Crystal  Symmetry  Case  Theory  Volume per atom [A^3/atom]  lab value
baddeleyite-type hafnium dioxide  -  biaxially strained by -0.5% in the (010) plane  PBEsol  11.3  unstrained HfO2 (P21/c): volume 11.53 Å³/atom (diffraction)
cubic rhodium silicide  P2₁3  -  MACE-MPA-0 (machine-learned potential)  13.1  RhSi (P21/c): volume 13.04 Å³/atom (diffraction)
CsCaBr₃ (caesium calcium bromide)  P6₃/mmc  -  PBEsol  36.3  -
SiSn  Fm-3m  -  PBEsol  21.8  -
Sc₅Al₂N₇  R3̄m  -  PET-MAD-S 1.6 (machine-learned potential)  10.4  -
VRuO₄  Cmmm  uniaxial strain ∥ [001]: -1.2%  PBE  10.2  -
Ho₂O₂Te (holmium oxytelluride)  P3̄m1  -  PBEsol  18.5  -
SnNiPF  P4/mmm  -  PET-OMat-S (machine-learned potential)  17.4  -
Heusler FeCo₂In  -  biaxially strained by -1.5% in the (001) plane  PBEsol  12.6  unstrained FeCo2In (Fm-3m): volume 11.67 Å³/atom (diffraction)
Mg₂Cd₂P₂BrCl  C2  uniaxial strain ∥ [010]: +0.5%  PET-OMAD-S (machine-learned potential)  27.3  -
TiO2-II  Pbcn  -1.5% biaxial strain in the (010) plane  GFN1-xTB (tight binding)  9.0  unstrained TiO2 (P42/mnm): volume 10.40 Å³/atom (diffraction)
ordered Hf₀.₇₅Zr₀.₂₅N  Pm3̄m  -  r²SCAN  11.6  -
B2 ScCu  Pm-3m  -  LDA  16.0  volume 17.26 Å³/atom (diffraction)
hcp Li  P63/mmc  +3.6% biaxial strain in the (11-20) plane  MEAM (force field)  22.3  unstrained Li (P63/mmc): volume 21.34 Å³/atom (78 K, diffraction)
VHf2NbC4  Pmmm  -  PBEsol  11.1  -
HfTi₄C₂N₃  Imm2  biaxially strained by -2% in the (001) plane  PBE  10.0  -
Ti  Fm-3m  -  PW91  17.3  Ti (P63/mmc): volume 17.66 Å³/atom (diffraction)
Ge₂SiN₄  Cc  biaxially strained by -1% in the (001) plane  PET-OMat-S (machine-learned potential)  10.8  -
t-selenium  -  at 6 GPa  PET-MAD-S 1.6+D3(BJ) (machine-learned potential)  22.1  Se (P3121) at ambient pressure: volume 27.26 Å³/atom (diffraction)
C40 chromium disilicide  -  uniaxial strain ∥ [0001]: -1.2%  PET-OMat-S+D3(BJ) (machine-learned potential)  11.4  unstrained CrSi2 (P6422): volume 12.02 Å³/atom (diffraction)
Sb (antimony)  Fm3̄m  -  LDA  26.4  volume 24.49 Å³/atom (diffraction)
trigonal LN  -  -  WC  10.6  volume 10.62 Å³/atom (293 K, diffraction)
Ni2GeSi  P21  -1.2% biaxial strain in the (001) plane  MACE-MPA-0 (machine-learned potential)  12.0  -
FeCoB  Fmmm  -  PBE  8.9  -
GaCdInO₄  R3m  -  PBEsol  12.8  -
Ta₂TiC₃  Immm  biaxially strained by -0.5% in the (010) plane  SevenNet-0 (machine-learned potential)  10.8  -
monoclinic titanium monoxide  C2/m  -  PBE  10.9  volume 10.80 Å³/atom (diffraction)
InGaB₂N₄  Amm2  -  MACE-MPA-0 (machine-learned potential)  9.4  -
HfZrNb2O8  Pmm2  +1% biaxial strain in the (001) plane  PET-MAD-S 1.6 (machine-learned potential)  11.0  -
La₃Sn  Pm3̄m  -  PW91  32.1  volume 33.65 Å³/atom (diffraction)
TiHfCN  P4/mmm  -  PBE  11.2  -
GeHfO₄  P6̄m2  -  SevenNet-0 (machine-learned potential)  25.6  GeHfO4 (I41/a): volume 10.34 Å³/atom (diffraction)